Task: estimate the PBE result for Mo2PtAg (space group Pmm2).
Answer: mean atomic volume 15.8 Å^3/atom

Task: estimate the PET-OMat-S (machine-learned potential) result for Ga2AlInN2As2 (space group P3m1) (3 + 3 superlattice).
Answer: mean atomic volume 18.3 Å^3/atom

Task: estimate the MACE-MPA-0 (machine-learned potential) result for Mg4SSe2Te (space group I-42m, tetragonal).
Answer: mean atomic volume 27.7 Å^3/atom

Q: What does PBE give for ZrNbCN (space group P4/mmm) (3 + 3 superlattice)?
A: The mean atomic volume is 11.8 Å^3/atom.

Task: estimate the r2SCAN result for MoTiSeS (space group P3m1, trigonal).
Answer: mean atomic volume 15.7 Å^3/atom

Q: What does rev-vdW-DF2 give for Sn2Ge2SSe2Te (space group Pm, monoclinic) ((4,4) superlattice)?
A: The mean atomic volume is 26.3 Å^3/atom.

Q: What does PBE give for SiGeTeS3 (space group P1, triclinic) ((1,1) superlattice)?
A: The mean atomic volume is 27.6 Å^3/atom.

Task: estimate the SCAN result for rock-salt calcium telluride (space group Fm-3m, cubic).
Answer: mean atomic volume 32.5 Å^3/atom
When CaTe (Fm-3m) is measured, the volume is 31.93 Å³/atom (diffraction).

Q: What does r2SCAN give for SnCuAu (space group I4/mmm, tetragonal)?
A: The mean atomic volume is 18.1 Å^3/atom.

Task: estimate the PET-MAD-S 1.6+D3(BJ) (machine-learned potential) result for CdMgTe2 (space group P-4m2, tetragonal).
Answer: mean atomic volume 33.7 Å^3/atom

Task: estimate the LDA result for ZrVSiGe (space group Pmm2).
Answer: mean atomic volume 15.7 Å^3/atom

Q: What does PBE give for In3AlP4 (space group Amm2)?
A: The mean atomic volume is 24.9 Å^3/atom.

Task: estimate the PBE result for AgCuLi2F4 (space group P-3m1, trigonal) ((2,2) superlattice).
Answer: mean atomic volume 10.8 Å^3/atom

Task: estimate the RPBE result for fcc Ca (space group Fm-3m).
Answer: mean atomic volume 42.3 Å^3/atom
Measurements on it find a volume of 43.34 Å³/atom (diffraction).

Q: What does r2SCAN give for Ga2AsP (space group P-4m2, tetragonal) ((2,2) superlattice)?
A: The mean atomic volume is 21.5 Å^3/atom.

Task: estimate the PBEsol result for NbTaNa2O6 (space group R3, rhombohedral).
Answer: mean atomic volume 11.9 Å^3/atom

Task: estimate the MEAM (force field) result for Ni2MnFe (space group P-6m2) (4 + 4 superlattice).
Answer: mean atomic volume 11.6 Å^3/atom

Task: estimate the CHGNet 0.3.0 (machine-learned potential) result for AuAg (space group P3m1, trigonal) ((4,4) superlattice).
Answer: mean atomic volume 18.0 Å^3/atom

Q: What does LDA give for Zn2SeS (space group P3m1, trigonal) ((2,2) superlattice)?
A: The mean atomic volume is 20.2 Å^3/atom.

Task: estimate the MACE-MPA-0 (machine-learned potential) result for chalcopyrite silver aluminum telluride.
Answer: mean atomic volume 31.7 Å^3/atom
In the lab, it shows a volume of 29.31 Å³/atom (diffraction).

Task: estimate the PBEsol result for Pb2Sn2S2SeTe (space group Pm, monoclinic) ((2,2) superlattice).
Answer: mean atomic volume 28.3 Å^3/atom

Task: estimate the MACE-MPA-0 (machine-learned potential) result for CdZnTe2 (space group P3m1, trigonal) ((4,4) superlattice).
Answer: mean atomic volume 33.2 Å^3/atom

Task: estimate the rigid-ion Morse (force field) result for Zr2GeSiO8 (space group Pm, monoclinic).
Answer: mean atomic volume 10.8 Å^3/atom

Task: estimate the PET-OMAD-S (machine-learned potential) result for Ga2Al2P2AsSb (space group Cm, monoclinic) ((2,2) superlattice).
Answer: mean atomic volume 22.8 Å^3/atom